DFT results

Q: What does DFT (PBEsol) give for Mn3HgS4 (Pmm2) (on the lattice of Cd3HgS4)?
A: The net magnetization is 1.87 μB per atom.

Q: What does r2SCAN+rVV10 give for CaNiO3 (P6_3mc)?
A: The calculated band gap Eg is 1.66 eV.

Q: What does WC give for SmAg2Ge2 (I4/mmm)?
A: The calculated band gap Eg is 0.00 eV.

Task: estimate the r2SCAN+rVV10 result for C3H3BrO2 (Cmc2_1).
Answer: threshold energy for strong absorption (10 per micrometer) 3.306 eV, R(589 nm) 10.35 %, index of refraction n for 589 nm light 1.949, optical constant k at λ = 589 nm 0.000, index of refraction n for 193 nm light 1.536 and optical constant k at λ = 193 nm 0.941

Task: estimate the MACE-MPA-0 (machine-learned potential) result for PdPtFeTe6 (P312).
Answer: volume 25.7 A^3/atom

Q: What does r2SCAN+D3(BJ) give for Ag2HgSiSSe3 (Cm)?
A: The average electron effective mass is 0.11 m₀.

Q: What does BEEF-vdW give for MnAu4Mg3 (I4/mmm)?
A: The net magnetization is 0.52 μB per atom.

Q: What does HSE06 hybrid DFT give for YScTi2V2Ir4 (C222) (-1.5% biaxial strain in the (001) plane)?
A: The N(E) within ~0.2 eV of EF is 0.465 states/eV per atom, the energy difference ΔE with respect to the unstrained lattice is 6.536 meV atom⁻¹ and the mean biaxial stress (tension positive) is -4.020 GPa.

Task: estimate the PBEsol+SOC result for UPd2Pb2 (I4/mmm).
Answer: N(E) within ~0.4 eV of EF 1.686 states/eV per atom, maximum local spin moment 2.230 μ_B and highest atom-resolved orbital moment mL in absolute value 3.665 μ_B

Q: What does DFT (PBEsol) give for MnNi2Sb (P4/mmm) (remark: doubtful: it relaxed to a cell whose proportions differ from the given one's by over 8%)?
A: The volume is 13.1 A^3/atom.
Experiment gives MnNi2Sb (Fm-3m) a volume of 13.50 Å³/atom (diffraction).

Q: What does MS-B86bl give for In3AlNSb3 (P3m1) (on the lattice of In3AlNAs3)?
A: The calculated band gap Eg is 0.00 eV.

Task: estimate the DFT (PBEsol) result for MgIrNiGa (F-43m).
Answer: N(E) within ~0.2 eV of EF 0.439 states/eV per atom, avg. Fermi velocity vF 5.081 10⁵ m/s, VRH shear modulus G 44.78 GPa, aggregate Young's modulus Y (VRH) 123.6 GPa, elastic constant C11 187.6 GPa and elastic constant C12 163.6 GPa